Formula	Space group	Functional	Remark	Result	experimental value
SnSi$_5$C$_6$	R3, rhombohedral	PET-OMat-S (machine-learned potential)	-	c$_{44}$ 134.2 GPa; polycrystalline Poisson's ratio ν (Hill average) 0.173; Vickers hardness (empirical model) 24.00 GPa; longitudinal acoustic velocity (polycrystalline average) 9.982 km s⁻¹; polycrystalline transverse sound velocity 6.276 km s⁻¹; θ$_D$^el 915.1 K	-
SrBaOsO4	I4mm	MACE-MPA-0 (machine-learned potential)	-	c$_{44}$ 38.22 GPa	-
TiMoCu$_2$	P4mm, tetragonal	EAM (force field)	doubtful: it relaxed to a cell whose proportions differ from the given one's by over 8%	c$_{44}$ 80.83 GPa; polycrystalline Poisson's ratio ν (Hill average) 0.304; longitudinal acoustic velocity (polycrystalline average) 5.137 km s⁻¹; polycrystalline transverse sound velocity 2.726 km s⁻¹; θ$_D$^el 371.0 K	-
Hf$_5$CN$_4$	R$\bar{3}$m, rhombohedral	PET-MAD-S 1.6 (machine-learned potential)	-	c$_{44}$ 179.4 GPa; polycrystalline Poisson's ratio ν (Hill average) 0.238; longitudinal acoustic velocity (polycrystalline average) 5.538 km s⁻¹; polycrystalline transverse sound velocity 3.245 km s⁻¹; θ$_D$^el 470.4 K	-
MoHfCN	I$\bar{4}$m2, tetragonal	SevenNet-0 (machine-learned potential)	-	c$_{44}$ 52.47 GPa; polycrystalline Poisson's ratio ν (Hill average) 0.345; longitudinal acoustic velocity (polycrystalline average) 5.865 km s⁻¹; polycrystalline transverse sound velocity 2.855 km s⁻¹; θ$_D$^el 425.4 K	-
fcc iridium	Fm$\bar{3}$m, cubic	r2SCAN+rVV10	-	c$_{44}$ 283.9 GPa	C44 = 270 GPa (0 K)
Na$_6$S$_5$O	P3, trigonal	MACE-MPA-0 (machine-learned potential)	-	c$_{44}$ 9.32 GPa	-
Cs$_5$RbBr$_6$	P$\bar{3}$m1, trigonal	SevenNet-0 (machine-learned potential)	-	c$_{44}$ 6.86 GPa	-
Si$_2$CGe	P$\bar{4}$m2, tetragonal	MACE-MPA-0 (machine-learned potential)	doubtful: it relaxed to a cell whose proportions differ from the given one's by over 8%	c$_{44}$ 52.79 GPa; polycrystalline Poisson's ratio ν (Hill average) 0.324; Vickers hardness (empirical model) 6.666 GPa	-
PtAgCu3	R3m	EAM (force field)	-	c$_{44}$ 29.85 GPa; polycrystalline Poisson's ratio ν (Hill average) 0.369; longitudinal acoustic velocity (polycrystalline average) 3.775 km s⁻¹; polycrystalline transverse sound velocity 1.720 km s⁻¹; θ$_D$^el 242.3 K	-
nickel beryllide	Pm$\bar{3}$m, cubic	revTPSS	-	c$_{44}$ 156.1 GPa; polycrystalline Poisson's ratio ν (Hill average) 0.274; longitudinal acoustic velocity (polycrystalline average) 7.191 km s⁻¹; polycrystalline transverse sound velocity 4.015 km s⁻¹; θ$_D$^el 649.5 K	-
AgMo$_3$	Pm$\bar{3}$m, cubic	PBE	-	c$_{44}$ 145.0 GPa; Drude plasma energy ħω_p averaged over directions 6.591 eV; direction-averaged ρλ 7.574 10⁻¹⁶ Ω m²; polycrystalline Poisson's ratio ν (Hill average) 0.329; longitudinal acoustic velocity (polycrystalline average) 5.694 km s⁻¹; polycrystalline transverse sound velocity 2.876 km s⁻¹	-